We ran OFR2 on Zr6O2N (P-31m) and found that its V/N is 16 A^3/atom.

When LaPt4NiGa2 (R-3m) is calculated with r2SCAN, the V/N is 17 A^3/atom.

We ran HSE06 on Pd6AuCu (P4/mmm) and found that its V/N is 15 A^3/atom.

When C5H4Br2OS2 (C2/c) is calculated with MACE-MPA-0+D3(BJ) (machine-learned potential), the V/N is 16 A^3/atom. Experiment gives C5H4Br2OS2 (C2/c) a volume of 15.00 Å³/atom (100 K, diffraction).

We ran PBEsol on TiWAlC (P-6m2) (+0.5% uniaxial strain along [1-100]) and found that its V/N is 13 A^3/atom.

We ran PBEsol on NiPO4 (I41/a) (at 6 GPa) and found that its V/N is 10 A^3/atom.

We ran rVV10 on GeH3BCl5NSi (P21/m) (at 1 GPa) and found that its V/N is 18 A^3/atom.

When NaAg2TlSe2 (P-3m1) is calculated with PBEsol, the V/N is 23 A^3/atom.

We ran r2SCAN on Mn3AuN (P-4m2) (+1.5% biaxial strain in the (110) plane) and found that its V/N is 13 A^3/atom.

When Hf4Pd7Ge6 (Im-3m) (at 2.5 GPa) is calculated with r2SCAN, the V/N is 16 A^3/atom.

We ran r2SCAN on Sc3TiN4 (P2/c) and found that its V/N is 11 A^3/atom.

When In8Al2P8BiSb (Pm) (-2% biaxial strain in the (010) plane) is calculated with PET-OMat-S (machine-learned potential), the V/N is 27 A^3/atom.

When W (Fd-3m) is calculated with r2SCAN, the V/N is 17 A^3/atom. Measurements on W (Im-3m) find a volume of 15.85 Å³/atom (diffraction).

We ran rVV10 on C2N2S (Pbca) (+2% biaxial strain in the (100) plane) and found that its V/N is 17 A^3/atom. In experiments on unstrained C2N2S (Pbca), the volume is 18.88 Å³/atom (diffraction).

We ran MACE-MPA-0 (machine-learned potential) on CoB (I41/amd) (-1% biaxial strain in the (001) plane) and found that its V/N is 8 A^3/atom. Experiment gives unstrained CoB (Pnma) a volume of 7.86 Å³/atom (diffraction).

We ran PBEsol on Ba2CaF6 (I4/mmm) and found that its V/N is 17 A^3/atom.

When MgZnSe2 (Fdd2) is calculated with PBEsol (remark: doubtful: it relaxed to a cell whose proportions differ from the given one's by over 8%), the V/N is 24 A^3/atom.

We ran PBEsol on Ba2AuAg3Ge4 (P-4m2) (at 3 GPa) and found that its V/N is 21 A^3/atom.

We ran PBEsol on K2SeCl2Br4 (I4/m) and found that its V/N is 29 A^3/atom.

When PdNiPtSi2 (Pmc21) (+2.4% biaxial strain in the (100) plane) is calculated with SevenNet-0 (machine-learned potential) (remark: doubtful: it relaxed to a cell whose proportions differ from the given one's by over 8%), the V/N is 14 A^3/atom.

We ran r2SCAN on PtAgF6 (R-3) (started as P-1) and found that its V/N is 14 A^3/atom.

When BaLa5S8 (I-4) is calculated with TM, the V/N is 24 A^3/atom.

We ran TM on TeS (P1) and found that its V/N is 28 A^3/atom.

When SrMg2P2O8 (R3m) is calculated with PBEsol, the V/N is 11 A^3/atom.

When Ni5Cu (P-6m2) is calculated with SevenNet-l3i5 (machine-learned potential), the V/N is 11 A^3/atom.

We ran HSE06+D3 on SiF4 (I-43m) (remark: doubtful: two programs disagree under rVV10) and found that its V/N is 16 A^3/atom. Experiment gives it a volume of 15.83 Å³/atom (diffraction).

When Fe2Co2Pd3 (R3m) (+1.6% biaxial strain in the (0001) plane) is calculated with r2SCAN, the V/N is 14 A^3/atom.

We ran HSE06 on BaTa2S6 (C2/m) (+1% biaxial strain in the (100) plane) and found that its V/N is 27 A^3/atom.

We ran HISS on Hf3Ga2 (P4/mbm) and found that its V/N is 19 A^3/atom.

When UNi4In (F-43m) is calculated with PBEsol, the V/N is 14 A^3/atom.

We ran SevenNet-0 (machine-learned potential) on TlCdCrCl6 (P312) and found that its V/N is 29 A^3/atom.

We ran PBEsol on CaIr5 (P6/mmm) and found that its V/N is 17 A^3/atom.